Within r2SCAN+rVV10, cubic NbCsO3 (Fd-3m, no. 227) is found to have a formation energy of -2.70 eV per atom.
Within r2SCAN+rVV10, the (130) surface of RbErZnSe3 (Cmcm) is found to have a surface energy of 0.46 J/m².
orthorhombic V2O5 (Pnma, no. 62) was studied in r2SCAN+rVV10, where its volume equals 12.4 Å³ per atom. When V2O5 (Pmmn) is measured, the volume is 12.65 Å³/atom (diffraction).
Within HSE06, monoclinic AgCuRh2Mg4Sb4 (Pc, no. 7) is found to have a computed band gap of 0.00 eV.
Within r2SCAN, orthorhombic PtBaO3 (Pnma, no. 62) is found to have a formation energy of -1.74 eV per atom.
Within r2SCAN, KCuZnTiSe3S (P1) is found to have a volume of 27.7 Å³ per atom.
Within r2SCAN+rVV10, monoclinic Ti2AlSe4 (Pm, no. 6) is found to have a magnetic moment of 0.19 μB per atom.
Within r2SCAN, trigonal Ta2MgSrBa2O9 (P3m1, no. 156) is found to have a magnetic moment of 0.00 μB per atom.
Within r2SCAN, a (210)-oriented orthorhombic Sc2B3C surface (Pmma, no. 51) is found to have a surface energy of 2.55 J/m².
Within r2SCAN, a (001)-oriented orthorhombic OsSeS surface (Pca21, no. 29) is found to have a surface energy of 1.34 J/m².
Within r2SCAN, trigonal Co3Fe2Si (P-3m1, no. 164) is found to have a shear modulus of 122 GPa and a Young's modulus of 307 GPa.
Within HSE06, Ta2CS2 (P321) is found to have a computed band gap of 0.00 eV.
Co4Zn2N (Cmmm) was studied in r2SCAN, where its volume equals 10.7 Å³ per atom.
A neutral V_O center in monoclinic CuY2ErO6 (C2/m, no. 12) was studied in r2SCAN (remark: 4f moments left out), where its change of the net moment by a vacancy equals 0.00 μB.
Within r2SCAN, Ta29AsN50 (Cm) is found to have a shear modulus of 103 GPa and a Young's modulus of 270 GPa.
a (10-1)-oriented monoclinic MoBiSrLiO6 surface (P21/m, no. 11) was studied in r2SCAN, where its surface energy equals 0.39 J/m².